Simulation summary

We ran DFT (PBEsol) on In$_2$SiGeO$_7$ (#74) and found that its mean atomic volume is 10.1 Å³/atom.

When TiSi3C4 (R3m) is calculated with HSEsol, the calculated smallest valence-to-conduction band gap at the same k-point is 2.310 eV.

When ordered ZnSn$_{0.75}$Ge$_{0.25}$N$_2$ (#1) (at p = 15 GPa) is calculated with HSE06 hybrid DFT, the calculated smallest valence-to-conduction band gap at the same k-point is 2.079 eV.

We ran mBJ on NaIn$_2$I$_3$ (#71) ((010) biaxial strain, ε$_∥$ = -4.5%, ε$_⊥$ = 0) and found that its calculated smallest valence-to-conduction band gap at the same k-point is 2.099 eV.

We ran r2SCAN-L on Ti$_2$Si (#140) and found that its mean atomic volume is 15.4 Å³/atom.

We ran MACE-MPA-0 (machine-learned potential) on BeZn4S4Te (R3m) and found that its G$_H$ is 25.97 GPa, its Hill-averaged Young's modulus is 68.61 GPa, its C$_{11}$ is 97.41 GPa, its C$_{12}$ is 50.08 GPa, its C$_{13}$ is 37.67 GPa and its C$_{33}$ is 130.8 GPa.

When HfNbMo$_2$C$_4$ (#25) is calculated with r2SCAN meta-GGA, the enthalpy of formation is -0.42 eV/atom.

Experiment gives unstrained AgAlO2 (3-layer polytype, R-3m) a highest zone-centre phonon of 711 cm⁻¹ (powder, Raman). When 2H delafossite AgAlO$_2$ (+1% strain applied along the [0001] axis) is calculated with PBEsol+D3(BJ) (remark: without LO-TO splitting), the highest phonon wavenumber at q = 0 (without LO–TO splitting) is 793 cm^-1.